| Compound | Symmetry | System | Method | Remark | Calculated smallest direct gap [eV] | experiment |
|---|---|---|---|---|---|---|
| InGaNb2S4Se4 | - | sheet | r2SCAN | - | 0.374 | - |
| ordered Ga$_{0.8}$In$_{0.2}$N | No. 166 | -0.5% equibiaxial strain in (0001) | PBEsol | - | 0.942 | Ga0.8In0.2N (alloy, P63mc): band gap = 2.58 eV (film, 51 nm, band-edge photoluminescence peak) |
| ScIn2AlO6 | R3 | at 5 GPa | HSE06 | - | 4.866 | - |
| GeSi$_{2}$O$_{6}$ | No. 5 | - | GW (G₀W₀@PBE) | - | 8.165 | - |
| silica (SiO$_{2}$) | No. 33 | -3% equibiaxial strain in (001) | PBE+D3(BJ) | - | 5.701 | unstrained SiO2 (P42/mnm): optical gap = 8.75 eV (single crystal, 290 K, optical absorption threshold) |
| trigonal selenium | No. 154 | - | PBEsol+D3(BJ) | doubtful: it relaxed to a cell whose proportions differ from the given one's by over 8% | 0.152 | smallest direct gap = 1.95 eV (at an unstated temperature) |
| ordered CdSe$_{0.2}$Te$_{0.8}$ | No. 82 | +1.5% uniaxial strain parallel to [110] | HSE06@PBE | - | 1.377 | unstrained CdSe0.2Te0.8 (alloy, F-43m): band gap = 1.43 eV (photoluminescence) |
| FePI | Pmn21 | -2% uniaxial strain along [010] | PBEsol+U | - | 1.043 | - |
| Mg$_{2}$CdZnO$_{4}$ | No. 6 | +2% (001) biaxial strain, out-of-plane dimension fixed | PBE0@PBE | - | 3.433 | - |
| cubic indium phosphide | No. 216 | -0.5% uniaxial strain parallel to [110] | PBE0 | - | 1.993 | unstrained InP (cubic (-43m), F-43m): band gap = 1.35 eV |
| 2H-silicon | - | - | PBE | - | 0.976 | Si (Fd-3m): smallest direct gap = 3.43 eV (0 K, at zone centre) |
| ordered In0.5Ga0.5AlO3 | R3, rhombohedral | under biaxial strain of -3.6% in the (0001) plane, other dimensions fixed | SCAN | - | 4.236 | - |
| hafnium(IV) nitride (Hf$_{3}$N$_{4}$) | No. 220 | - | PW91 | - | 1.937 | Hf3N4 (cubic (c-Hf3N4), I-43d): band gap = 1.8 eV |
| HfZrTi2S8 | P3m1 | +3% biaxial strain in the (0001) plane | HSEsol | - | 0.835 | - |
| Ba2Hf2N3H3 | P-4m2 | - | HSE06@PBE | - | 2.970 | - |
| Hf$_{2}$ZrS$_{6}$ | No. 148 | +0.75% equibiaxial strain in (0001) | PBE+D3(BJ) | - | 1.506 | - |
| Sc$_{5}$Al$_{2}$N$_{7}$ | No. 166 | +1% uniaxial strain parallel to [0001] | PBEsol | - | 1.190 | - |
| layered lithium niobite | - | +3% equibiaxial strain in (0001) | PBE | - | 1.512 | - |
| InGa$_{3}$Al$_{2}$P$_{6}$ | No. 6 | +1% uniaxial strain parallel to [010] | PBE | - | 1.527 | - |
| Na$_{4}$B$_{2}$O$_{5}$ | No. 15 | - | HSE06@PBE | - | 5.412 | - |
| sodium nitrate (NaNO$_{3}$) | No. 155 | - | GLLB-SC | - | 5.805 | - |
| MgSnO$_{2}$ | No. 99 | at 2 gigapascals | HSE06+D3(BJ) | - | 2.614 | - |
| PbZnS$_{2}$ | No. 166 | - | HSEsol | - | 1.433 | - |
| cubic perovskite CsHgF$_{3}$ | - | +2.4% (001) biaxial strain, out-of-plane dimension fixed | PBEsol | - | 2.292 | - |